Computed values

mBEEF predicts that BaZrF6 (space group Cmme) (+3% biaxial strain in the (001) plane) has a V/N of 16 Å^3/atom. As measured, unstrained BaZrF6 (Cmme) has a volume of 15.02 Å³/atom (293 K, diffraction).
GGA-PBEsol predicts that IrNi$_7$ (space group Fm-3m) has a V/N of 11 Å^3/atom.
PET-OMat-S (machine-learned potential) gives Heusler Co$_2$MnGa (uniaxial strain ∥ [111]: +1.5%) a V/N of 12 Å^3/atom.
LAK predicts that scheelite-type silver periodate has a V/N of 15 Å^3/atom. Experimentally, it has a volume of 14.51 Å³/atom (diffraction).
GGA-PBEsol predicts that Li$_3$Sb (lithium antimonide) (space group Immm) has a V/N of 17 Å^3/atom. Measurements on Li3Sb (Fm-3m) find a volume of 17.64 Å³/atom (diffraction).
r²SCAN gives Au$_2$Ag (space group Immm) a V/N of 17 Å^3/atom.
r²SCAN+D3(BJ) predicts that Cd$_3$HgSe$_4$ (space group P-43m) has a V/N of 29 Å^3/atom.
r²SCAN+rVV10 gives L12 NbRu$_3$ (space group Pm-3m) (-0.8% (111) biaxial strain) a V/N of 14 Å^3/atom.
r²SCAN gives AuAg$_4$In (space group P2/m) a V/N of 18 Å^3/atom.
optB88-vdW gives Ti$_3$Pt$_2$CoAl$_3$ (space group P-62m) a V/N of 15 Å^3/atom.
r²SCAN gives SrIn$_2$O$_4$ (strontium indate) (space group Ama2) a V/N of 18 Å^3/atom. Experimentally, SrIn2O4 (Pnma) has a volume of 13.10 Å³/atom (diffraction).
r²SCAN+rVV10 predicts that Zr$_4$NiGa (space group I422) has a V/N of 19 Å^3/atom.
r²SCAN gives InSiCN (space group P3m1) a V/N of 13 Å^3/atom.
MS-PBEl gives BaZn$_2$GaGe (space group I-4m2) a V/N of 22 Å^3/atom.
HSE gives CuSc$_2$AsS$_2$ (space group I-4m2) a V/N of 23 Å^3/atom.
LAK predicts that HfSb$_2$ (hafnium diantimonide) (space group I4/mcm) has a V/N of 25 Å^3/atom. Experimentally, HfSb2 (Pnnm) has a volume of 24.00 Å³/atom (diffraction).